Simulation summary

SiO2 (Fddd) (+2.4% uniaxial strain along [001]) was studied in HSE06@PBE, where its theoretical energy band gap equals 7.48 eV. In the lab, unstrained SiO2 (phase not stated) shows a band gap of 9.0 eV (indirect).
Within PBEsol, VFeCoGe (F-43m, cubic) is found to have a theoretical energy band gap of 0.00 eV.
rutile NiF2 was studied in MACE-MPA-0 (machine-learned potential), where its lowest Γ-point phonon frequency excluding acoustic modes (imaginary reported as negative) equals 26.36 cm-1.
ordered PbSe0.5S0.5 (P4/mmm, tetragonal) (+0.8% uniaxial strain parallel to [001]) was studied in CHGNet 0.3.0 (machine-learned potential), where its strain energy E_s equals 0.082 meV per atom and its σ_uniaxial (tensile > 0) equals 0.105 GPa.
K2TaNbO6 (R3m, rhombohedral) was studied in PBE, where its cell volume per atom equals 13.2 A^3/atom.
Within PET-OMAD-S (machine-learned potential), TiNb2N3 (P-3m1, trigonal) (remark: without LO-TO splitting) is found to have a highest optical phonon frequency at Γ of 592 cm-1.
Within PBE+D3(BJ), ordered Zr0.5Hf0.5Se2 (P-3m1, trigonal) is found to have a ρ_calc of 6.680 g cm⁻³, a nearest-neighbor distance averaged over all atoms of 2.676 angstrom, an a-axis length of 3.725 angstrom, a c of 24.23 angstrom and an avg. NN distance at the Hf site (6 neighbors) of 2.669 angstrom.
Within PBE+D3(BJ), ordered Hf0.6Zr0.4Se2 (P-3m1, trigonal) is found to have a B_0 of 37 GPa.
Within MACE-MPA-0 (machine-learned potential), Ba2MgB6O12 (R-3, rhombohedral) (at 3 GPa) is found to have a cell volume per atom of 11.5 A^3/atom. In experiments on Ba2MgB6O12 (R-3) at ambient pressure, the volume is 11.57 Å³/atom (293 K, diffraction).
Within revPBE, FeCoNi2 (Pmmm, orthorhombic) (biaxially strained by -2% in the (001) plane) is found to have a theoretical energy band gap of 0.00 eV.
CoNiCu2 (P3m1, trigonal) (biaxially strained by -2% in the (0001) plane) was studied in LDA, where its magnetization M equals 0.54 μB/atom.
Within PBE0, wurtzite GaSb (P63mc, hexagonal) is found to have a theoretical energy band gap of 1.33 eV. As measured, GaSb (P63mc) has a band gap of 0.84 eV (nanostructure, monochromated valence EELS onset).
SrSbSe2F (P4/nmm, tetragonal) (biaxially strained by -1.2% in the (001) plane) was studied in PBE+D3(BJ), where its cell volume per atom equals 23.4 A^3/atom.
Within PBE, an isolated sheet of PbCdBr4 (strained +0.5% along both in-plane axes) is found to have an ionization energy of 6.80 eV.
cubic NbC was studied in PBEsol, where its elastic stiffness c44 equals 181.7 GPa. Measurements on NbC (Fm-3m) find a C44 of 150 GPa (rock salt, single crystal).
Within r²SCAN, Ga4Br7 (R-3m) (+1.5% biaxial strain in the (0001) plane) is found to have an a-axis length of 7.473 angstrom, a c of 44.79 angstrom, a ρ_calc of 3.855 g cm⁻³, a nearest-neighbor distance averaged over all atoms of 2.571 angstrom, a shortest Br–neighbor distance in the first coordination shell of 2.328 angstrom and a d_max from Br to its first coordination shell of 2.554 angstrom.
HfZrO4 (Pmmn) (+0.8% biaxial strain in the (001) plane) was studied in HSE06@PBE, where its theoretical energy band gap equals 6.09 eV.
CdZn4SSe4 (R3m, rhombohedral) (+0.75% uniaxial strain parallel to [0001]) was studied in PBE, where its strain energy E_s equals 0.326 meV per atom and its σ_uniaxial (tensile > 0) equals 0.664 GPa.
hcp Nb (P63/mmc) was studied in PBE, where its cell volume per atom equals 18.9 A^3/atom. In experiments on Nb (Im-3m), the volume is 18.56 Å³/atom (diffraction).
Cr2HfZrN4 (Cmmm, orthorhombic) (biaxially strained by -4.5% in the (001) plane) was studied in HSEsol, where its magnetization M equals 0.80 μB/atom.
Within PBE, orthorhombic perovskite BaTiO3 (biaxially strained by -0.8% in the (001) plane) is found to have a strain energy E_s of 1.693 meV per atom and a mean in-plane stress (negative in compression) of -2.515 GPa.
AlB3N4 (Pmm2, orthorhombic) (at 3 GPa) was studied in GLLB-SC, where its theoretical energy band gap equals 4.74 eV.
Within PET-OMat-S (machine-learned potential), Sc3V3Tl2C2 (P-4m2) (+1% biaxial strain in the (110) plane) is found to have a cell volume per atom of 16.4 A^3/atom.
Within PBE, KCaI3 (P4/mbm, tetragonal) (in the KSrI3 lattice) is found to have a theoretical energy band gap of 3.42 eV.
LaCoO2S (Pmm2) was studied in PBE, where its a-axis length equals 3.443 angstrom, its cell parameter along the b axis equals 3.700 angstrom, its c equals 5.954 angstrom, its ρ_calc equals 5.733 g cm⁻³ and its nearest-neighbor distance averaged over all atoms equals 2.093 angstrom.
ordered CoGe0.25Si0.75 (Pm, monoclinic) was studied in PET-OMat-S (machine-learned potential), where its B_0 equals 175 GPa.
Within PBEsol, Ti2Fe4GeC (R-3m, rhombohedral) is found to have a cell volume per atom of 10.6 A^3/atom.
Ba2Lu2Mn4O11 (Cmmm, orthorhombic) was studied in r²SCAN, where its magnetization M equals 0.84 μB/atom.
An isolated sheet of PtSSe was studied in PBEsol (remark: doubtful), where its electron affinity equals 4.53 eV.
Within PW91, NbVC2 (R-3m, rhombohedral) is found to have a density of states within about 0.2 eV of the Fermi energy of 0.449 states/eV per atom and an average electron speed at the Fermi level of 4.685 10⁵ m/s.
perovskite RbMnF3 (Pm-3m, cubic) (biaxially strained by -1% in the (001) plane) was studied in CHGNet 0.3.0 (machine-learned potential), where its strain energy E_s equals 1.274 meV per atom and its mean in-plane stress (negative in compression) equals -1.294 GPa.
Within PBE, Sr6SiGeO2 (Pmma, orthorhombic) (biaxially strained by +0.8% in the (001) plane) is found to have an a-axis length of 10.26 angstrom, a cell parameter along the b axis of 7.222 angstrom, a c of 7.173 angstrom, a ρ_calc of 4.116 g cm⁻³, a nearest-neighbor distance averaged over all atoms of 2.697 angstrom and a shortest Ge–neighbor distance in the first coordination shell of 3.168 angstrom.